Calculated properties

DFT-r2SCAN predicts that Na2AgTlF6 [R3] (remark: doubtful) has a hole mass (harmonic mean over directions) of 7.870 m_e.
BEEF-vdW predicts that Ca3ZnO [Pm-3m] (-1% biaxial strain in the (110) plane) has a volume of 23 Å³ per atom.
DFT (LDA) predicts that CoNi3Ge2Si2 [Amm2] has a density of states within about 0.2 eV of the Fermi level of 0.217 states/eV per atom.
DFT (LDA) predicts that Cd4SnSe5 [I-4] (remark: doubtful: it includes the strain energy of another functional's geometry) has an energy of formation of -0.4 eV per atom.
r2SCAN+rVV10 predicts that vanadium tin platinum sulfide (VSn₂PtS₈) [P2/m] has a net moment of 0.1 μB per atom.
DFT-HSE06 predicts that LaPdZn intermetallic [Pnma] (-1% uniaxial strain along [001]) has a calculated band gap of 0.0 eV.
HSE12 predicts that magnesium aluminum boride (MgAlB₄) [P6/mmm] has a calculated band gap of 0.0 eV. Measurements on MgAlB4 (phase not stated) find a band gap of 0 eV (a metal, no gap).
DFT-r2SCAN predicts that Cr2TaHfC4 [P2/m] (remark: not the ground state) has a density of 10.18 g/cm³, a mean distance to the nearest neighbour of 2.154 Å, a lattice constant a of 5.213 Å, a lattice constant b of 3.137 Å, a lattice constant c of 5.439 Å and a β of the conventional cell of 110.2 °.
r2SCAN+SOC predicts that Nb (columbium) [Cccm] has a volume of 19 Å³ per atom. In the lab, Nb (Im-3m) shows a volume of 18.07 Å³/atom (diffraction).
HSE06+D3(BJ) predicts that Sn₄S₅Te₃ [P3m1] (-2% uniaxial strain along [1-100]) has a density of states within about 0.4 eV of the Fermi level of 0.182 states/eV per atom.
DFT-HSE06 predicts that rhombohedral BiAlO3 [R3c] (+1% biaxial strain in the (11-20) plane) has a calculated smallest direct gap of 4.227 eV.
DFT-r2SCAN predicts that YScCS [P6₃mc] has an energy of formation of -1.6 eV per atom.
vdW-DF2 predicts that FeCo₄Pt₆Rh intermetallic [Pmm2] has a net moment of 1.0 μB per atom.
AK13 predicts that barium calcium magnesium arsenide (BaCaMg₄As₄) [Cmmm] has a calculated band gap of 1.5 eV.
TASK gives 1T-NbTe2 [P-3m1] a density of states within about 0.2 eV of the Fermi level of 0.583 states/eV per atom and a mean Fermi velocity of 4.853 10⁵ m/s.
DFT-HSE06 predicts that rubidium tantalum selenide (Rb₃TaSe₄) [I4̄3m] has a calculated band gap of 3.0 eV.